Simulation summary

| Compound | Space group | Method | Remark | Result | observed |
|---|---|---|---|---|---|
| P4/mmm MnAl(001) on C2/m Al2O3(100) | - | r2SCAN+rVV10 | - | shortest nearest-neighbour distance across the interface 2.16 Å; dipole potential step across the interface 1.04 eV | - |
| P4₂/mcm AgTaF₆(001) covered by Fm3̄m Pt(100), coincidence cell 3 | - | r2SCAN+rVV10 | this method failed a lab check: work of separation | work of separation per unit area 0.877 J/m^2 | - |
| Immm LiC(101) covered by P6₃mc Ru₇B₃(112̄0) | - | r2SCAN+rVV10 | - | shortest nearest-neighbour distance across the interface 1.95 Å; dipole potential step across the interface 1.91 eV | - |
| tetragonal Ti₅Te₄ | I4/m | r2SCAN+rVV10 | - | average volume per atom 22.4 Å^3/atom | volume = 21.65 Å³/atom (diffraction) |
| P4̄m2 AlInP₂(001) [zincblende (100)] covered by P4/nmm Ba₂OTe(001) | - | r2SCAN+rVV10 | - | work of separation per unit area 0.551 J/m^2; shortest nearest-neighbour distance across the interface 2.87 Å; dipole potential step across the interface -1.30 eV | - |
| Pnma BaCu₂Se₂(101) covered by P3₁21 Se(101̄0) | - | r2SCAN+rVV10 | - | work of separation per unit area 0.507 J/m^2; shortest nearest-neighbour distance across the interface 2.54 Å; dipole potential step across the interface -0.378 eV | - |
| Pnnm OsSb₂(110) covered by Fm3̄m Pt(110) | - | r2SCAN+rVV10 | this method failed a lab check: work of separation | work of separation per unit area 3.32 J/m^2 | - |
| P63/mmc MoS2(0001) on I41/a SrMoO4(101) | - | r2SCAN+rVV10 with HSE06 band edges | - | VBO (MoS₂ − SrMoO₄) 1.09 eV; CBO (MoS₂ − SrMoO₄) -2.64 eV | - |
| P4₂/mnm RuO₂(100) covered by I4₁/amd Sn(110), coincidence cell 2 | - | r2SCAN+rVV10 | - | work of separation per unit area 2.01 J/m^2; shortest nearest-neighbour distance across the interface 2.02 Å; V_CPD -1.59 eV | - |
| 1L phosphorene supported on TaS₂ | - | r2SCAN+rVV10 | - | work per unit area to rigidly separate the interface 0.331 J/m^2; interlayer distance 3.33 Å; contact work function 6.11 eV; change in vacuum level upon adsorption of the 2D material -0.815 eV | - |
| Fm3̄m Cu(100) covered by P2₁/c MoO₂(101̄), coincidence cell 4 | - | r2SCAN+rVV10 | - | work of separation per unit area 1.43 J/m^2; shortest nearest-neighbour distance across the interface 1.87 Å; V_CPD 0.230 eV | - |
| interface between Ni(001) and CaCO₃(101̄4) | - | r2SCAN+rVV10 | this method failed a lab check: a work of adhesion's change between two substrates | interface separation energy 0.890 J/m^2; work of adhesion (limited to the metal's work of cohesion) 0.888 J/m^2; wetting angle 134 degrees | - |
| P4₂/mnm MgTa₂O₆(101) covered by P4₂/mnm MoO₂(100) | - | r2SCAN+rVV10 | this method failed a lab check: work of separation | work of separation per unit area 1.93 J/m^2 | - |
| film of P6₃/mmc BN(0001) on R3̄ ZnPtF₆(123̄2) | - | r2SCAN+rVV10 with HSE06 band edges | - | VBO (BN − ZnPtF₆) 3.34 eV; CBO (BN − ZnPtF₆) 4.59 eV | - |
| Pm3̄m ScPd₃(111)/C2/c Nb₂O₅(100) Schottky contact | - | r2SCAN+rVV10 with HSE06 band edges | this method failed a lab check: a barrier's change between two metals on one substrate | n-type SBH 0.263 eV; p-type SBH 3.84 eV | - |
| Pm-3m NdHg(110) on P-1 In4Sn3O12(100) | - | r2SCAN+rVV10 with HSE06 band edges | this method failed a lab check: a barrier's change between two metals on one substrate; 4f levels left out | n-type SBH -0.825 eV; p-type SBH 3.60 eV | - |
| P6₃/mmc Ti₂AlC(0001)/I4̄2d CuGaTe₂(103) Schottky contact | - | r2SCAN+rVV10 with HSE06 band edges | this method failed a lab check: a barrier's change between two metals on one substrate | n-type SBH 0.580 eV; p-type SBH 0.620 eV | - |
| Fm3̄m NdSe(100)/F4̄3m ZnTe(100) Schottky contact | - | r2SCAN+rVV10 with HSE06 band edges | this method failed a lab check: a barrier's change between two metals on one substrate; 4f levels left out | n-type SBH 0.819 eV; p-type SBH 1.22 eV | - |
| P4/nmm PbClF(001) on P63/mmc Li3P(10-11) | - | r2SCAN+rVV10 | - | work of separation per unit area 0.731 J/m^2; shortest nearest-neighbour distance across the interface 2.36 Å; dipole potential step across the interface 1.88 eV | - |
| Cmcm NbB(010) on Cmcm ZrSi2(010) | - | r2SCAN+rVV10 | - | work of separation per unit area 4.60 J/m^2; shortest nearest-neighbour distance across the interface 2.27 Å; V_CPD -1.48 eV | - |
| vertical PbO/InSe heterostructure of monolayers | - | r2SCAN+rVV10 with HSE06 band edges | - | CBO (PbO − InSe) 2.12 eV | - |
| P6₃mc AlN(101̄0) covered by P6̄2m Pt₂Ge(101̄1) | - | r2SCAN+rVV10 | this method failed a lab check: work of separation | work of separation per unit area 2.39 J/m^2 | - |
| P2₁2₁2₁ BaSiO₃(001) covered by P6₃/mmc Ti₂AlN(0001) | - | r2SCAN+rVV10 | - | shortest nearest-neighbour distance across the interface 2.06 Å; dipole potential step across the interface 3.79 eV | - |
| Cmcm BaPdS₂(110) covered by Fm3̄m Pt(111) | - | r2SCAN+rVV10 | - | shortest nearest-neighbour distance across the interface 2.27 Å; dipole potential step across the interface 2.93 eV | - |